DFT results

intermetallic MgCo3Ni3Sn6 (Cmm2), under biaxial strain of -0.8% in the (001) plane by PET-OMat-S (machine-learned potential) => V/N 16.3 A^3/atom
TiMoN2 (titanium molybdenum nitride) (P-3m1) by DFT (PBE) => V/N 9.9 A^3/atom
LiNbO3 (lithium niobium oxide) (P2_1/c), -1.5% axial strain in the [100] direction by PET-OMAD-S (machine-learned potential) => V/N 11.9 A^3/atom [experimental value: unstrained LiNbO3 (R3c): volume 10.63 Å³/atom (293 K, diffraction)]
cristobalite-type BAsO4 by DFT (PBEsol) => V/N 11.6 A^3/atom [experimental value: volume 11.26 Å³/atom (diffraction)]
Hf4CN3 (R-3m), +1% axial strain in the [0001] direction by PET-OMat-S (machine-learned potential) => V/N 11.9 A^3/atom
Ga3P2As (F222) by MACE-MPA-0 (machine-learned potential) => V/N 21.8 A^3/atom
La2PtCdGe2 (lanthanum platinum cadmium germanide) (P-6m2) by DFT (PBEsol) => V/N 23.6 A^3/atom
MnAl2O4 spinel by DFT (PBEsol) (remark: not the ground state) => V/N 9.9 A^3/atom
intermetallic Na8InHg3Pb4 (P-6m2), under biaxial strain of -1.5% in the (0001) plane by DFT-LDA => V/N 25.6 A^3/atom
IrCo2NiSi4 (Pm) by MACE-MPA-0 (machine-learned potential) (remark: doubtful: it relaxed to a cell whose proportions differ from the given one's by over 8%) => V/N 12.5 A^3/atom
SnGe2Se3 (Cm) by PET-OMAD-S (machine-learned potential) => V/N 23.5 A^3/atom
KSr2AsCl2 (P-6m2) by r2SCAN meta-GGA => V/N 31.8 A^3/atom
h-BN (P63/mmc), -1% biaxial strain in the (0001) plane by DFT-LDA => V/N 8.6 A^3/atom [experimental value: unstrained BN (P63/mmc): volume 9.04 Å³/atom (diffraction)]
Ba3HfTi2O9 (barium hafnium titanium oxide) (Cmm2) by DFT (PBEsol) => V/N 13.4 A^3/atom
intermetallic Fe15Co (Pm-3m), -1% axial strain in the [001] direction by MACE-MPA-0 (machine-learned potential) => V/N 11.8 A^3/atom
Zr4PtZn (C2/m), -1% biaxial strain in the (001) plane by MACE-MPA-0 (machine-learned potential) => V/N 20.0 A^3/atom
zincblende GaSb (F-43m), +1.5% axial strain in the [110] direction by PET-MAD-S 1.6 (machine-learned potential) => V/N 29.1 A^3/atom
Na2SO4-V, under biaxial strain of -1.5% in the (001) plane by r2SCAN meta-GGA => V/N 12.0 A^3/atom [experimental value: unstrained Na2SO4 (Fddd): volume 12.67 Å³/atom (diffraction)]
willemite-II Si3N4 (I-43d), +1% biaxial strain in the (001) plane by PET-OMat-S+D3(BJ) (machine-learned potential) => V/N 9.7 A^3/atom [experimental value: unstrained Si3N4 (P63/m): volume 10.42 Å³/atom (diffraction)]
Hg3S2Se (P3m1), at 4 GPa by DFT (PBE) => V/N 26.3 A^3/atom
BaMgTe2O7 (Ama2), -3% axial strain in the [100] direction by PET-OMat-S (machine-learned potential) => V/N 14.6 A^3/atom [experimental value: unstrained BaMgTe2O7 (Ama2): volume 14.04 Å³/atom (296 K, diffraction)]
Na3TaNb2O9 (sodium tantalum niobium oxide) (P-3m1) by DFT (PBE) => V/N 12.5 A^3/atom
Ta4Ru2C3N3 (P-62m), under biaxial strain of +3% in the (10-10) plane by DFT (PBE) => V/N 11.3 A^3/atom
CaPd2As2 (I4/mmm), -4.5% biaxial strain in the (001) plane by DFT-LDA => V/N 17.4 A^3/atom
Fe3Rh3AsP2 (Pm), +1.5% axial strain in the [010] direction by DFT (PBE) => V/N 13.1 A^3/atom
ordered Ge0.5Sn0.25Si0.25O2 (Pm), under biaxial strain of -1% in the (001) plane by rigid-ion Morse (force field) => V/N 9.6 A^3/atom
ordered Mo0.5W0.5Ru2Co (P-6m2), under biaxial strain of -1% in the (0001) plane by DFT (PBE) => V/N 13.6 A^3/atom
HfPtSe4 (hafnium platinum selenide) (C2/m), under biaxial strain of +1% in the (100) plane by vdW-DF-C09 => V/N 22.8 A^3/atom
AlB2-type NbB2 (P6/mmm) by DFT-LDA => V/N 9.1 A^3/atom
InAl2N3 (indium aluminum nitride) (Cm) by DFT (PBE) => V/N 12.3 A^3/atom
t-Se, under biaxial strain of +1% in the (0001) plane by r2SCAN+rVV10 => V/N 27.2 A^3/atom [experimental value: unstrained Se (P3221): volume 27.10 Å³/atom (diffraction)]
RbPbFeF5 (rubidium lead iron fluoride) (Imma) by PBE+U => V/N 19.9 A^3/atom